crystal	symmetry	measured	functional	remark	Pugh's ductility index (B/G)	speed of longitudinal sound waves [km/s]	shear-wave speed cs [km/s]	mean sound velocity vm [km/s]	Debye temperature [K]	minimum lattice contribution to the thermal conductivity [W m⁻¹ K⁻¹]
Au4 Ca5	P21/c, #14	-	r2SCAN meta-GGA	metallic, and in good metals electrons carry most of the heat	2.69	3.13	1.56	1.75	175	0.39
Pd6 Pt1 Ti2	C2/m, #12	-	r2SCAN meta-GGA	metallic, and in good metals electrons carry most of the heat	2.87	5.03	2.45	2.76	334	0.91
B6 Nd2 Re3	C2/c, #15	-	r2SCAN meta-GGA	metallic, and in good metals electrons carry most of the heat	1.75	5.99	3.41	3.79	487	1.3
Au2 La2 Pt1	C2/m, #12	-	r2SCAN meta-GGA	metallic, and in good metals electrons carry most of the heat	3.17	2.88	1.36	1.53	155	0.36
α-TeO2	P41212	longitudinal speed of sound 3.472 km/s (tetragonal, 293 K, Hill average from single-crystal constants, ultrasonic pulse), transverse speed of sound 0.617 km/s (slow shear wave), mean speed of sound 1.907 km/s (single crystal, 303 K), Debye temperature 235 K (single crystal, from elastic constants, resonant ultrasound elastic constants to 10 K)	r2SCAN meta-GGA	-	1.96	3.38	1.86	2.07	250	0.65
Ni1 Sc1 Si2	Cmcm, #63	-	r2SCAN meta-GGA	metallic, and in good metals electrons carry most of the heat	2.17	7.12	3.81	4.25	517	1.4
C2 La2 N4 O1	C2/c, #15	-	r2SCAN meta-GGA	-	2.54	5.52	2.80	3.14	389	1.1
Ba3GaSb	C2/m	-	r2SCAN+rVV10	metallic, and in good metals electrons carry most of the heat	2.12	2.69	1.45	1.62	140	0.26